## Ag2HgGeS2Te2 (C2), under uniaxial strain of -3% in the [010] direction
MACE-MPA-0 (machine-learned potential) results
cell volume per atom: 28.1 Å³/atom

## Mg3MoP4 (magnesium molybdenum phosphide) (Pmn2_1), under uniaxial strain of -1% in the [100] direction
DFT-LDA results
calculated E_g^dir: 0.827 eV

## ordered Ta0.5Nb0.5W4Mo (P-1)
DFT (PBEsol) results
cell volume per atom: 15.9 Å³/atom

## K2Ca2BiAs (P4mm), +0.75% biaxial strain in the (001) plane
r2SCAN meta-GGA results
strain energy: 0.460 meV per atom
avg. in-plane stress (+ = tension): 0.257 GPa

## Nb-Fe-Au compound NbFe4Au (F-43m), cell parameters taken from ZrFe4Au
r2SCAN meta-GGA results
N(E) within ~0.2 eV of E_F: 0.817 states/eV per atom
spin polarization near the Fermi level: -37.77 %
highest spin moment of any atom: 2.740 Bohr magnetons

## CuZnHgBS4 (I-4)
DFT-LDA results
cell volume per atom: 17.0 Å³/atom

## Al-Mo-Ni compound Al2MoNi (Cmmm)
HISS results
calculated electronic band gap: 0.00 eV

## Cs2MoOF5 (I4mm)
mBJ results
highest spin moment of any atom: 0.943 Bohr magnetons

## NaLaAuAs (sodium lanthanum gold arsenide) (F-43m)
HSE06 hybrid DFT results
calculated electronic band gap: 0.50 eV

## AlBP2 (Pmn2_1), under uniaxial strain of +0.8% in the [001] direction
DFT (PBEsol) results
strain energy: 0.627 meV per atom
uniaxial stress σ (positive in tension): 1.643 GPa

## Ga2AlP3 (gallium aluminum phosphide) (I-4m2), biaxial ε_∥ = +1%, (001) plane
r2SCAN meta-GGA results
cell volume per atom: 20.5 Å³/atom

## SbB3P2As2 (P3m1), on the lattice of AlB3P2As2
GFN1-xTB (tight binding) results
remark: without LO-TO splitting
maximum zone-center phonon frequency (no LO-TO splitting): 825 cm⁻¹

## LiIrTe2 (lithium iridium telluride) (R-3m)
DFT (PBEsol) results
hole eff. mass (directional harmonic avg.): 0.464 mₑ
Voigt–Reuss–Hill shear modulus: 22.23 GPa
polycrystalline Young's modulus (Hill): 57.51 GPa
C11: 125.6 GPa
C12: 47.79 GPa

## Mn-Rh-Al compound MnRh2Al3 (P4/mmm)
LDA (VWN) results
N(E) within ~0.2 eV of E_F: 0.378 states/eV per atom
spin polarization near the Fermi level: -7.96 %
highest spin moment of any atom: 2.190 Bohr magnetons

## ordered In0.2Al0.8N (Imm2), biaxial ε_∥ = -3%, (001) plane
DFT (PBEsol) results
calculated electronic band gap: 2.13 eV
measured: In0.2Al0.8N (alloy, P63mc): band gap = 4.44 eV (film, in the basal plane, 300 K, spectroscopic ellipsometry)

## NbVCu2Ge4 (niobium vanadium copper germanide) (P4mm)
DFT (PBEsol) results
C33: 235.9 GPa
C44: 92.73 GPa
Poisson's ratio (Voigt–Reuss–Hill average): 0.264
speed of sound (longitudinal, polycrystalline): 5.726 km/s
transverse acoustic velocity v_T in polycrystalline form: 3.243 km/s
Debye characteristic temperature from elastic data: 442.6 K

## CsZnSb (cesium zinc antimonide) (R3m)
r2SCAN meta-GGA results
calculated E_g^dir: 0.895 eV

## GaB2P3 (P3m1), biaxial ε_∥ = +0.8%, (0001) plane
r2SCAN meta-GGA results
cell volume per atom: 14.5 Å³/atom

## Ti-V-Bi compound Ti2VBi (P4/mmm)
r2SCAN meta-GGA results
minimum optical phonon frequency ω_min at the Γ point (imaginary modes negative): 135.9 cm⁻¹

## Ca-Pd-Ag-Zn compound CaPd2AgZn2 (P-3m1)
AM05 results
ΔH_f: -0.40 eV per atom

## RuPtO4 (ruthenium platinum oxide) (Cmmm)
HSE12s+SOC results
cell volume per atom: 10.4 Å³/atom

## Ti-W-Ir-Al compound TiWIrAl3 (Amm2)
r2SCAN+SOC results
N(E) within ~0.2 eV of E_F: 0.539 states/eV per atom

## ordered Mg0.5Zn0.5S0.75Te0.25 (Amm2), at 3 GPa
PET-OMat-S (machine-learned potential) results
minimum optical phonon frequency ω_min at the Γ point (imaginary modes negative): 40.70 cm⁻¹

## Sc-Zr-Ru-Pt compound ScZrRuPt (I-4m2)
rev-vdW-DF2 results
N(E) within ~0.4 eV of E_F: 0.706 states/eV per atom